Simulation summary

compound	symmetry	case	expt.	theory	volume [Å³/atom]
FePt9	P-6m2	-	-	PET-OMat-S (machine-learned potential)	15.4
MgS	P6_3mc	-	MgS (Fm-3m): volume 17.61 Å³/atom (diffraction)	SevenNet-l3i5 (machine-learned potential)	23.1
Nb2WCrN2	P4mm	-	-	PBEsol	11.6
YScTaNbO8	P2	[001] axis strained uniaxially by -3.6%	-	r2SCAN	12.0
Cd4SnSeTe4	R3m	-	-	LDA	26.3
B1 GaN	-	-	GaN (P63mc): volume 11.52 Å³/atom (diffraction)	PET-OMat-S (machine-learned potential)	9.8
FeB	Pnma	+1% biaxial strain in the (010) plane	unstrained FeB (Pnma): volume 8.23 Å³/atom (300 K, diffraction)	PBEsol	7.8
InGaAsSb	R3m	(0001) biaxial strain, ε = +2%	-	PET-OMat-S (machine-learned potential)	31.1
ZrTi4N5	R-3m	[0001] axis strained uniaxially by +1%	-	PET-OMat-S (machine-learned potential)	10.2
CdGeAs4P2	P-6m2	-	-	PBE+D3(BJ)	18.7
Ga4P3As	P-4m2	-	-	r2SCAN	20.8
MgAgCrF6	P321	-	-	PBE+U	12.8
MgCd5S3Se3	P3m1	(0001) biaxial strain, ε = -1.5%	-	PET-OMAD-S (machine-learned potential)	25.6
In2GaAs2Sb	P3m1	-	-	PBEsol	28.4
Al2O3	R-3	-	Al2O3 (R-3c): volume 8.47 Å³/atom (300 K, diffraction)	SevenNet-0 (machine-learned potential)	9.2
ZrHf3O8	Pmmm	-	-	PET-OMat-S+D3(BJ) (machine-learned potential)	12.6